DFT results

* (10-1) triclinic RhAs11S12Br12 surface in P1: r2SCAN+rVV10 specific surface energy 0.22 J m⁻²
* triclinic Ni3Pd2Ag in P-1: DFT (r2SCAN) (remark: the magnetic order is undecided) highest magnetic moment on any atom 0.87 μB, net magnetization 0.35 T, magnitude of the spin polarization at the Fermi level 50 %, energy by which FM order is favored over the best competing order 0.0 meV per magnetic atom
* tetragonal Mg12Sb3AsN4 in P4/mmm: r2SCAN+rVV10 computed energy gap 1.38 eV
* zinc-blende BeTe: HSE06 with spin-orbit coupling where it matters, at 300 K density of states effective mass of holes calculated with the HSE06 hybrid functional 0.63 m_e
* (21-31) rhombohedral Mg2Ni3Ga surface in R-3m, spin-restricted: DFT (r2SCAN) E_vac − EF 3.76 eV
* SrCa3Lu8O16 in Pmc21: DFT (r2SCAN) E_form -3.64 eV/atom
* (10-11) hexagonal Hf2Hg surface in P63/mmc: DFT (r2SCAN) E_vac − EF 4.03 eV
* hexagonal YCl3 in P63/mmc: r2SCAN+D4 mean atomic volume 32.9 A^3/atom; vs experimental value: YCl3 (C2/m): volume 31.05 Å³/atom (diffraction)
* LiSr5GdMg5O12 in P21/m: hybrid DFT (HSE06) computed energy gap 4.57 eV
* orthorhombic Pt3PbSn5 in Imm2: DFT-PBEsol E_form -0.41 eV/atom
* VW8In in I4/mmm: DFT-PBEsol E_form 0.03 eV/atom
* rhombohedral Ag4Cd2Al3 in R-3m: DFT-PBEsol mean atomic volume 17.1 A^3/atom
* triclinic Lu4Sn3O12 in P-1, carriers: electrons: hybrid DFT (HSE06) smallest HSE06 direct gap between the first and second conduction bands near the band edge (up to 5 eV) 2.20 eV
* trigonal In2SeS in P3m1: r2SCAN+rVV10 mean atomic volume 32.2 A^3/atom
* Ni38TeO40 in Cm: r2SCAN+U E_form -1.19 eV/atom
* orthorhombic HfGeSi in Cmcm: DFT (r2SCAN) mean atomic volume 17.0 A^3/atom